Compound	Symmetry	Case	Theory	Result	expt.
orthorhombic AuAgIn<sub>3</sub>Sn	Pmm2, #25	-	DFT (PBEsol)	lowest ω<sub>opt</sub>(Γ) (< 0 if imaginary) 50.52 cm^-1	-
tetragonal Ti<sub>2</sub>TaMo<sub>3</sub>	P4mm, #99	-	HSE06 hybrid DFT	lowest ω<sub>opt</sub>(Γ) (< 0 if imaginary) -35.44 cm^-1	-
thortveitite (Sc2Si2O7)	C2/m	at 6 GPa	DFT (PBEsol)	lowest ω<sub>opt</sub>(Γ) (< 0 if imaginary) 135.8 cm^-1; κ<sub>l</sub>,avg (300 K) 7.710 W/(m·K); average κ<sub>L</sub> at 300 K (isotopically pure) 7.720 W/(m·K)	Sc2Si2O7 (C2/m) at ambient pressure: thermal conductivity = 9.3 W/(m K) (polycrystal, 295 K, steady-state thermoreflectance)
tetragonal Pb<sub>2</sub>TiNbO<sub>6</sub>	P4/mmm, #123	+2% (001) biaxial strain	HSE06 hybrid DFT	lowest ω<sub>opt</sub>(Γ) (< 0 if imaginary) -63.64 cm^-1	-